DFT results

We ran r²SCAN+rVV10 on GeP2Br2 (space group No. 4) and found that its total magnetic moment per atom is 0.00 μB/atom.
We ran r²SCAN+rVV10 on CsK2As (space group No. 225) and found that its density ρ is 3.47 g/cm^3, its energy above the convex hull of competing phases is -8 meV per atom and its E_coh is 1.90 eV/atom.
When CaC6 (space group R-3m) is calculated with anisotropic Eliashberg theory in r²SCAN, the anisotropic Migdal–Eliashberg critical temperature T_c calculated with r²SCAN is 14.6 K. Measurements on CaC6 (R-3m) find a superconducting temperature of 11.5 K (highest reported value).
When CdSe (space group Fm-3m) is calculated with r²SCAN+rVV10, the formation enthalpy is -0.66 eV/atom. Experiment gives CdSe (wurtzite, P63mc) a formation enthalpy of -34.6 kcal/mol (298 K).
We ran DFT-r2SCAN on Sm2Ge2O7 (space group No. 14) and found that its modulus of rigidity (G) is 48 GPa and its E is 125 GPa.
When claudetite I (As2O3) is calculated with HSE06+D3 (remark: without LO-TO splitting), the highest optical phonon frequency at Γ is 893 cm⁻¹. Experiment gives it a highest zone-centre phonon of 814 cm⁻¹ (Raman).
When HfTiMo (space group Imma) is calculated with isotropic Eliashberg theory in PBEsol, the isotropic Migdal–Eliashberg critical temperature is 4.4 K.
We ran DFT-HSE06 on Li11Si6As5Te22 (space group No. 5) and found that its calculated energy band gap is 1.42 eV.
We ran DFT-PBE on LaMg2Cd (space group No. 225) and found that its density ρ is 4.92 g/cm^3, its energy above the convex hull of competing phases is 52 meV per atom, its E_coh is 2.18 eV/atom and its density of states at the Fermi level is 0.48 per eV per atom.
We ran DFT-r2SCAN on KSnF3 (space group No. 2) and found that its formation enthalpy is -2.71 eV/atom.
When Ti2ReGe2 (space group P4/mbm) is calculated with DFT-r2SCAN, the density ρ is 9.32 g/cm^3, the E_coh is 5.42 eV/atom and the density of states at the Fermi level is 0.546 per eV per atom.
We ran DFT-HSE06 on BaHSBr (space group No. 160) and found that its calculated lowest direct bandgap is 5.16 eV.
We ran DFT-r2SCAN on MgCN2 (space group No. 166) and found that its optical dielectric constant is 3.21, its lowest zone-center optical phonon frequency is 260 cm⁻¹ and its highest phonon frequency at Γ with the non-analytical term correction is 2284 cm⁻¹.
We ran r²SCAN+rVV10 on K2RuONI5 (space group Pnma) and found that its formation enthalpy is -0.84 eV/atom.
We ran DFT-r2SCAN on L12 ScPt3 (space group No. 221) and found that its r2SCAN resistivity of a square wire of width 8 nm at room temperature is 26.8 μΩ-cm.
We ran DFT-PBEsol on ZrGaAl2 (space group No. 139) and found that its phonon-limited resistivity along the most conductive direction at room temperature is 11.32 μΩ-cm, its ratio of the resistivity along the least conductive direction to that along the most conductive is 1.11, its phonon contribution to the electrical resistivity at 77 K (Ziman formula) is 1.42 μΩ-cm, its temperature coefficient of the phonon-limited resistivity at room temperature is 0.383 % per K, its electron mean free time in the Drude model at room temperature is 18.5 fs and its PBEsol plasma energy is 4.75 eV.
We ran DFT-r2SCAN on LaTiGe3 (space group No. 194) and found that its mean atomic volume is 20.4 Å^3/atom.
When NaSbTe2 (space group No. 166) is calculated with r²SCAN+rVV10, the mean atomic volume is 31.1 Å^3/atom.
We ran DFT-r2SCAN on AuSe2 (space group Pa-3) and found that its total magnetic moment per atom is 0.00 μB/atom.
When CaCuZn3Al (space group P-6m2) is calculated with DFT-r2SCAN, the ρ(300 K) is 15.1 μΩ-cm.
We ran r²SCAN+U on LiCo3O4 (space group No. 65) and found that its density ρ is 5.54 g/cm^3 and its energy above the convex hull of competing phases is 74 meV per atom.
We ran DFT-r2SCAN on LiCl (space group P63mc) and found that its formation enthalpy is -2.07 eV/atom. In experiments on LiCl (Fm-3m), the formation enthalpy is -97.7 kcal/mol (single crystal, 298 K).
We ran DFT-HSE06 on NaAsF6 (space group R3) and found that its calculated lowest direct bandgap is 8.34 eV.
When Na2Zn5Sc2S9 (space group No. 156) is calculated with DFT-r2SCAN, the formation enthalpy is -1.42 eV/atom.
When AlGeVO6 (space group No. 5) is calculated with DFT-r2SCAN, the formation enthalpy is -2.44 eV/atom.
When Ac2MgZrO6 (space group No. 14) is calculated with DFT-r2SCAN, the static dielectric constant is 27.8.
We ran DFT-r2SCAN on KBCl4 (space group No. 62) and found that its total magnetic moment per atom is 0.00 μB/atom.
We ran r²SCAN+rVV10 on NaSc(CN2)2 (space group No. 10) and found that its density ρ is 2.48 g/cm^3, its energy above the convex hull of competing phases is -38 meV per atom and its E_coh is 5.84 eV/atom.
When delafossite CuCoO2 (space group R-3m) is calculated with DFT-r2SCAN, the mean atomic volume is 9.8 Å^3/atom. In experiments on it, the volume is 10.05 Å³/atom (diffraction).
When α-CsCl is calculated with r²SCAN+rVV10, the mean atomic volume is 34.1 Å^3/atom. In the lab, CsCl (Pm-3m) shows a volume of 34.84 Å³/atom (diffraction).
We ran PBE, from the optical spectrum on ScCu4Zn (space group No. 216) (wavelength: 633, thickness: 10) and found that its intraband plasma frequency is 4.50 eV.
We ran DFT-r2SCAN on Cd2SiS4 (space group I-42m) and found that its electron DOS mass is 0.26 m0, its effective electron mass m_n* in the direction of lowest mass is 0.25 m0, its electron effective mass in the heaviest direction is 0.32 m0, its energy of the next band above the CBM at the same k-point, relative to the CBM is 1.64 eV, its hole density-of-states effective mass is 1.45 m0 and its m_h* along the lightest direction is 0.74 m0.